At the HISS level, Sn2C (space group I-4m2) (remark: without LO-TO splitting) shows a highest Γ-point phonon frequency of 695 1/cm.
At the GGA-PBEsol level, CdHgS4Zn2 (space group Cm) (-1.5% uniaxial strain along [010]) (remark: without LO-TO splitting) shows a highest Γ-point phonon frequency of 319 1/cm.
According to r²SCAN, As5Ga3In3P (space group Pmm2) (remark: without LO-TO splitting) has a highest Γ-point phonon frequency of 329 1/cm.
At the GGA-PBEsol level, Al2Cu2S3Te (space group C2) (+1.5% biaxial strain in the (100) plane) (remark: without LO-TO splitting) shows a highest Γ-point phonon frequency of 414 1/cm.
According to GGA-PBEsol, La3S4Sc (space group Cmmm) (remark: without LO-TO splitting) has a highest Γ-point phonon frequency of 305 1/cm.
According to MACE-MPA-0 (machine-learned potential), Ga3LaZn2 (space group P6/mmm) (remark: without LO-TO splitting) has a highest Γ-point phonon frequency of 216 1/cm.
At the BEEF-vdW level, LiTe2V (space group P6_3/mmc) (-1% biaxial strain in the (0001) plane) (remark: doubtful: the result may have an error that comes from the set-up or the analysis; without LO-TO splitting) shows a highest Γ-point phonon frequency of 293 1/cm.
At the EAM (force field) level, AlZr2 (space group I4/mcm) (+1.5% uniaxial strain along [100]) (remark: without LO-TO splitting) shows a highest Γ-point phonon frequency of 360 1/cm.
According to PET-OMat-S (machine-learned potential), L12 Fe3Ga (space group Pm-3m) (-1% biaxial strain in the (001) plane) (remark: without LO-TO splitting) has a highest Γ-point phonon frequency of 282 1/cm.
At the MACE-MPA-0 (machine-learned potential) level, As3CsMg4 (space group P4/mmm) (remark: without LO-TO splitting) shows a highest Γ-point phonon frequency of 278 1/cm.
At the PET-OMat-S (machine-learned potential) level, AgCuAl2 (space group I-4m2) (remark: without LO-TO splitting) shows a highest Γ-point phonon frequency of 300 1/cm.
At the GGA-PBEsol level, theta-Al2O3 (remark: without LO-TO splitting) shows a highest Γ-point phonon frequency of 816 1/cm. Experiment gives Al2O3 (corundum, R-3c) a highest zone-centre phonon of 751 cm⁻¹ (ceramic, Raman backscattering).